Computed values

Task: estimate the MACE-MPA-0 (machine-learned potential) result for SrPbY4O8 in Amm2.
Answer: lowest q = 0 optical phonon frequency ν_opt (minus sign if imaginary) 21.91 cm⁻¹

Task: estimate the SevenNet-0 (machine-learned potential) result for Ir4GeSi3 in Pmc2_1, orthorhombic.
Answer: lowest q = 0 optical phonon frequency ν_opt (minus sign if imaginary) 41.56 cm⁻¹

Q: What does SevenNet-l3i5 (machine-learned potential) give for sodium silver copper fluoride (NaAgCuF4) in Pc, monoclinic?
A: The lowest q = 0 optical phonon frequency ν_opt (minus sign if imaginary) is 38.14 cm⁻¹.

Q: What does PET-OMat-S (machine-learned potential) give for InBAsP in Pmm2, orthorhombic?
A: The lowest q = 0 optical phonon frequency ν_opt (minus sign if imaginary) is 85.52 cm⁻¹.

Q: What does MACE-MPA-0 (machine-learned potential) give for InGa2AlSb4 in R3m?
A: The lowest q = 0 optical phonon frequency ν_opt (minus sign if imaginary) is 20.75 cm⁻¹.

Task: estimate the PBEsol result for Ni5CuSn6 in P-3m1.
Answer: lowest q = 0 optical phonon frequency ν_opt (minus sign if imaginary) 61.11 cm⁻¹

Q: What does PBE give for gallium aluminum nitride (GaAlN2) in P3m1, trigonal (+2.25% (0001) biaxial strain)?
A: The lowest q = 0 optical phonon frequency ν_opt (minus sign if imaginary) is 186.6 cm⁻¹, the average high-frequency dielectric constant is 5.290, the zero-frequency electronic refractive index (directional average) is 2.300 and the optical birefringence (extraordinary minus ordinary) is 0.013.
When Al0.5Ga0.5N (alloy, P63mc) is measured, the electronic permittivity is 4.4 (film, in the basal plane, infrared ellipsometry).

Q: What does PBE+D3(BJ) give for gallium sulfide (GaS) in R-3m, rhombohedral (-2.4% (0001) biaxial strain)?
A: The lowest q = 0 optical phonon frequency ν_opt (minus sign if imaginary) is 70.15 cm⁻¹.

Task: estimate the PBE result for double perovskite Ba2ScNbO6 in Fm-3m.
Answer: lowest q = 0 optical phonon frequency ν_opt (minus sign if imaginary) 88.34 cm⁻¹, average high-frequency dielectric constant 5.183, zero-frequency electronic refractive index (directional average) 2.277 and optical birefringence (extraordinary minus ordinary) 0.000

Q: What does PET-OMAD-S+D3(BJ) (machine-learned potential) give for ideal beta-cristobalite SiO2?
A: The lowest q = 0 optical phonon frequency ν_opt (minus sign if imaginary) is -94.33 cm⁻¹.

Q: What does PBEsol give for HfSiSe in P4/nmm (-2% biaxial strain in the (001) plane)?
A: The lowest q = 0 optical phonon frequency ν_opt (minus sign if imaginary) is 97.27 cm⁻¹.

Q: What does rigid-ion Morse (force field) give for GeSi3O8 in Immm, orthorhombic?
A: The lowest q = 0 optical phonon frequency ν_opt (minus sign if imaginary) is 182.4 cm⁻¹.